Simulation summary

Calculations on intermetallic Fe3Ni2Pt4 (C2/m, No. 12) with DFT-r2SCAN yield a local magnetic moment on Ni of 0.85 μB. With DFT-r2SCAN, we obtain for ZnSi2P3 (Imm2, No. 44) a mean Bader basin volume V_Bader of Zn of 14.1 Å^3, a mean Bader basin volume V_Bader of Si of 10.6 Å^3 and a mean Bader basin volume V_Bader of P of 25.6 Å^3. With DFT-r2SCAN, we obtain for Sc3Pt3CuGe2 (P-62m) a modulus of the copper nuclear quadrupole coupling e²Qq/h of 26.3 MHz, a highest NQR transition frequency for Cu of 13.2 MHz, an EFG tensor eigenvalue Vzz for Ge of -7.34 ×10²¹ V/m², a Ge-site field-gradient asymmetry parameter of 0.00, a modulus of the germanium nuclear quadrupole coupling e²Qq/h of 34.8 MHz and a highest NQR transition frequency for Ge of 5.80 MHz. Calculations on the rubidium lanthanum promethium telluride Rb3LaPm2Te6 (C2/m, No. 12) with DFT-HSE06 (remark: 4f levels left out) yield a computed electronic band gap of 2.0 eV. With DFT-r2SCAN, we obtain for KFeP2S7 (C2, No. 5) a valence-band separation Ev1 − Ev2 within the VBM spin channel of 0.09 eV. With r2SCAN+SOC, we obtain for the silver gallium oxide AgGaO2 (I-42d, No. 122) a VB spin splitting of 45 meV, a conduction-band spin splitting of 0.00 meV and a conduction band spin splitting parameter αc of 0.08 eV Å. With DFT-r2SCAN, we obtain for intermetallic BaMg6Ga4 (P-6m2, No. 187) (remark: metallic, and in good metals electrons carry most of the heat) a K/μ of 1.38, a longitudinal sound velocity vL of 4.87 km s⁻¹, a transverse speed of sound of 2.96 km s⁻¹, a vm of 3.27 km s⁻¹, a Debye temp. of 346 K and a lower limit of lattice thermal conductivity of 0.76 W m⁻¹ K⁻¹. Calculations on cubic SrF2 with DFT-r2SCAN yield a single-crystal elastic constant C11 of 128 GPa, a single-crystal elastic constant C12 of 47.8 GPa and a single-crystal elastic constant C44 of 32.9 GPa. In the lab, it shows a C11 of 125 GPa (single crystal, 298 K, adiabatic), a C12 of 45 GPa and a C44 of 31.7 GPa (single crystal). With DFT-HSE06, we obtain for NpO2(IO3) (Pna2_1, No. 33) a computed electronic band gap of 4.0 eV. Calculations on LaMgPt2 (R-3m) with DFT-r2SCAN yield a nearest-neighbour Mg–Pt distance of 2.68 angstrom and a nearest-neighbour La–Pt distance of 3.14 angstrom. Calculations on intermetallic Ba4Rh2AgZn (P-6m2, No. 187) with r2SCAN+rVV10 yield a CIELAB lightness L* of 74, a colour parameter a* of -3, a CIELAB b* (+ yellow, − blue) of -2 and a C*ab of 3. With r2SCAN+rVV10, we obtain for Ca(OH)Br (C2/m, No. 12) an E_form of -2.2 eV atom⁻¹. With r2SCAN+rVV10, we obtain for La8As3Te4Se (R-3m) an E_form of -1.9 eV atom⁻¹. With DFT-r2SCAN, we obtain for La5PtAg4 (P4/mmm) an average volume per atom of 27 A^3/atom. Calculations on the yttrium iron oxide YFe2O4 (C2/m, No. 12) with DFT-HSE06 yield a computed electronic band gap of 0.9 eV. Calculations on CaRhAsF (P4/nmm) with DFT-r2SCAN yield a plasma energy ħω_p of 3.22 eV, a square root of the mean-square Fermi velocity of 3.87 ×10⁵ m/s, a ρλ of 20.5 ×10⁻¹⁶ Ω m², a lowest free-carrier plasma energy of 0.24 eV, a maximum Drude plasma frequency of 3.94 eV and a ρλ product along the best axis of 13.7 ×10⁻¹⁶ Ω m². With DFT-r2SCAN, we obtain for Ta4SnGeC2 (P-6m2, No. 187) a per-atom electron population of the occupied Ta(5d) states of 4.0, a tantalum 5d band centre (filled states only, Fermi level at zero) of -3.75 eV, a per-atom electron population of the occupied Sn(5s) states of 1.4, a tin 5s band centre (filled states only, Fermi level at zero) of -8.38 eV, a per-atom electron population of the occupied Sn(5p) states of 2.8 and a tin 5p band centre (filled states only, Fermi level at zero) of -4.12 eV. Calculations on intermetallic Ni5Pd (Cmmm, No. 65) with DFT-r2SCAN yield an interband contribution to ε2 at 3 eV of 10 and an interband contribution to ε2 at 5 eV of 4.7. Calculations on intermetallic Cu4AgZn5 (P4/mmm, No. 123) with DFT-r2SCAN yield a shear modulus of 37.3 GPa, a modulus of elasticity of 102 GPa, a Poisson ratio of 0.37, a crystal density of 8.76 g/cm^3, a bulk modulus of 128 GPa and an A^U of 9.5. With DFT-r2SCAN, we obtain for the platinum copper antimonide Pt4Cu3Sb (I4/mmm, No. 139) an average volume per atom of 14 A^3/atom. With DFT-r2SCAN, we obtain for the strontium hydride SrH2 (P6_3/mmc, No. 194) a density-of-states mass of conduction electrons of 1.1 m0, a Nc at 300 K of 3e+19 per cm³, a spacing of the two lowest CBs of 0.00 eV, a hole effective mass of 0.35 m0, a hole density-of-states effective mass of 0.62 m0 and an effective density of states in the valence band at 300 K of 1.2e+19 per cm³. With DFT-r2SCAN, we obtain for intermetallic Ba5Sr7 (Pmm2, No. 25) a per-atom electron population of the occupied Ba(5p) states of 6.0 and a barium 5p band centre (filled states only, Fermi level at zero) of -14.68 eV. With DFT-HSE06, we obtain for LiSrIBr2 (P2_1/m, No. 11) a computed minimum direct band gap of 5.27 eV, a computed band-gap energy (incl. SOC) of 5.01 eV and a computed minimum direct band gap with spin-orbit coupling of 5.01 eV. Calculations on intermetallic CrNiPt14 (P4/mmm, No. 123) with DFT-r2SCAN yield a computed electronic band gap of 0.0 eV.